First-principles data

formula  symmetry  system  theory  cell volume per atom [Å³/atom]  experiment
Ba₂GaNbO₆  Fm3̄m, no. 225  -3% biaxial strain in the (111) plane  CHGNet 0.3.0 (machine-learned potential)  13.1  -
TiCu₂Al  Fm3̄m, no. 225  -1.6% biaxial strain in the (001) plane  HISS  13.3  unstrained TiCu2Al (Fm-3m): volume 13.66 Å³/atom (diffraction)
AgBr  P42/mnm  -  r²SCAN  31.6  AgBr (Fm-3m): volume 24.04 Å³/atom (diffraction)
Hg₃Zn₄Se₇  I4̄m2, no. 119  -  LDA  24.1  -
SrLa₂Te₂F₄  I4/mmm, no. 139  -  GGA-PBEsol  20.5  -
ordered AgNiAs₀.₅P₀.₅  P4mm, no. 99  -  GGA-PBEsol  14.5  -
Nb₃W₂  I4/mmm, no. 139  -  r2SCAN-L  17.2  -
NaPdPS₄  I4/mcm, no. 140  -  GGA-PBEsol  23.1  volume 23.33 Å³/atom (diffraction)
Ta₂Nb₇  C2/m, no. 12  -1% biaxial strain in the (100) plane  GGA-PBEsol  17.5  -
WMoNiAl  F-43m  -  r²SCAN  14.2  -
SnPbGe₇Si  Cm, no. 8  -  r²SCAN  25.3  -
W2VB4  Immm  -  HSE06  9.2  -
AlB2-type TaB2  P6/mmm  -  PET-OMAD-S (machine-learned potential)  9.0  volume 8.98 Å³/atom (diffraction)
ordered SiSbTe₀.₅Se₂.₅  P1, no. 1  at 2 GPa  HSE06+D3(BJ)  24.4  -
Mo₂Ru₃Ag₃  Amm2, no. 38  -  GGA-PBEsol  15.0  -
Ba2YAuO6  Fm-3m  -  LDA  14.1  -
NbW₂RuN₄  P3m1, no. 156  -  SOGGA  10.1  -
GaBAs₂  P4̄m2, no. 115  -  GGA-PBEsol  17.8  -
Ba₃InO  Pm3̄m, no. 221  -  BEEF-vdW  34.1  -
Li2TeIBr5  Cm  -  rVV10  29.1  -
NaBiSeTe  R3m  -  revPBE0  30.5  -
Sc3InN4  Pmmm  -  PET-OMAD-S (machine-learned potential)  11.5  -
Pb3CdSn2Te6  Amm2  -  WC  31.8  -
NdRhIn₂  Cmcm, no. 63  -  SevenNet-l3i5 (machine-learned potential)  23.2  -
caesium orthovanadate (Cs₃VO₄)  Imm2, no. 44  -  HISS  23.9  -
BeCd2Te3  P3m1  -  r²SCAN  30.9  -
CaSn₂S₃  I4/mmm, no. 139  +1.5% uniaxial strain along [100]  r²SCAN  24.4  -
CaIr₃B  Pm3̄m, no. 221  -  optPBE-vdW  15.1  -
Pd₂InHf  P4/mmm, no. 123  -  r²SCAN  18.1  -
Rb₂SeBr₄  I4/mmm, no. 139  -  r2SCAN+SOC  38.5  -
HfSn3Zr4P2  Fmmm  -  mBEEF  24.0  -
Cd₂SiS₄  I4̄2m, no. 121  -  OFR2  24.0  -